Co₂LaYSi₂ (P4mm, no. 99), under 6 GPa pressure by DFT-PBEsol => lattice constant a 3.879 Å, unit cell dimension c 6.750 Å, density ρ 6.570 g/cc, average nearest-neighbor distance 2.485 Å, shortest bond length from Y to its first coordination sphere 2.849 Å, longest Y bond length in the first coordination shell 3.271 Å
ordered Hf₀.₅Zr₀.₅O₂ (I4̄m2, no. 119), +1.5% shear, axes [110] and [001] by DFT-PBEsol (remark: without LO-TO splitting) => maximum zone-center phonon frequency (no LO-TO splitting) 629 cm⁻¹
Zn₂Cd₂S₃Te (P3m1, no. 156) by DFT-PBEsol => lattice constant a 4.033 Å, unit cell dimension c 13.54 Å, density ρ 5.044 g/cc, average nearest-neighbor distance 2.437 Å
Ga₄ZnMgO₈ (F4̄3m, no. 216) by DFT-PBEsol => electron band mass 0.26 m_e
GeHf₅N₈ (I4̄, no. 82), biaxially strained by -0.75% in the (001) plane by PET-OMat-S (machine-learned potential) => E(ε) − E(0) 0.919 meV atom⁻¹, mean biaxial stress (tension positive) -0.915 GPa
SnPbS₂ (R3̄m, no. 166) by DFT-PBE => mean atomic volume 25.9 Å³/atom
PdCo₂Fe₃ (P3̄m1, no. 164) by DFT-PBEsol => lattice constant a 4.050 Å, unit cell dimension c 5.038 Å, density ρ 9.090 g/cc, average nearest-neighbor distance 2.431 Å
Ru₂TaTi (P4/mmm, no. 123), uniaxially strained by -0.5% along [001] by SevenNet-l3i5 (machine-learned potential) => E(ε) − E(0) 0.105 meV atom⁻¹, uniaxial normal stress (compression negative) -0.462 GPa
L12 Co₃W by DFT-PBEsol => D(E) averaged from about 0.2 eV below to about 0.2 eV above EF 0.768 states/eV per atom, Fermi velocity averaged over the Fermi surface 2.308 10⁵ m/s, spin polarization near EF -8.20 %, highest spin magnetic moment among all atomic sites 0.228 μB
CdGaAlS₄, freestanding sheet by optB88-vdW => D(E) averaged from about 0.2 eV below to about 0.2 eV above EF 0.273 states/eV per atom
Co₃Zr₃Ge₂Si (P6̄, no. 174) by DFT-PBEsol => density ρ 7.777 g/cc, average nearest-neighbor distance 2.516 Å, lattice constant a 6.315 Å, unit cell dimension c 3.856 Å, ⟨d⟩ from the Zr site to its 15 NNs 2.956 Å
Bi₃SbSe₂Te₄, freestanding sheet, in-plane εxx = εyy = +0.75% by RPBE (remark: doubtful) => electron affinity 4.68 eV
SnBaGe₃O₉ (P6̄c2, no. 188), under 16 GPa pressure by SCAN => mh* (harmonic average over directions) 3.140 m_e
zinc-blende CdTe (F-43m), +4.5% shear strain between [110] and [001] by DFT (LDA) (remark: without LO-TO splitting) => maximum zone-center phonon frequency (no LO-TO splitting) 152 cm⁻¹; vs measured: unstrained CdTe (F-43m): highest zone-centre phonon = 141 cm⁻¹ (Raman scattering)
SrBa₂O₃ (P3̄m1, no. 164) by SevenNet-l3i5 (machine-learned potential) => elastic stiffness constant C44 40.61 GPa
ordered AlAs₀.₅Sb₀.₅ (R3m, no. 160) by HSE06@PBE => calculated band gap 0.96 eV
Fe2CoPd (R-3m) by DFT-PBEsol => mean atomic volume 12.1 Å³/atom
GaGdGe (P6̄m2, no. 187) by MACE-MPA-0 (machine-learned potential) (remark: without LO-TO splitting) => maximum zone-center phonon frequency (no LO-TO splitting) 259 cm⁻¹
open-framework Si (Si24) (Cmcm) by DFT-r2SCAN => mean atomic volume 21.7 Å³/atom; vs measured: Si (Fd-3m): volume = 20.02 Å³/atom (diffraction)
lanthanum hexaboride (Pm3̄m, no. 221) by DFT-PBEsol (remark: without LO-TO splitting) => maximum zone-center phonon frequency (no LO-TO splitting) 1288 cm⁻¹; vs measured: highest zone-centre phonon = 1258 cm⁻¹ (A1g, highest Raman-active mode, Raman scattering)
lithium aluminum disulfide (P3m1, no. 156) by DFT-PBEsol => static dielectric constant κ 8.2
KLuTe₂ (I4/mcm, no. 140), in the unit cell of LuTlTe₂ by vdW-DF-C09 => calculated band gap 1.39 eV
PbBaF₂Cl₂ (R3̄m, no. 166) by PET-MAD-S 1.6 (machine-learned potential) => mean atomic volume 25.8 Å³/atom
Si₄C (Cm, no. 8), +1% (0001) biaxial strain, out-of-plane dimension fixed by DFT-PBEsol => D(E) averaged from about 0.2 eV below to about 0.2 eV above EF 0.131 states/eV per atom, E(ε) − E(0) 1.998 meV atom⁻¹, mean biaxial stress (tension positive) 2.162 GPa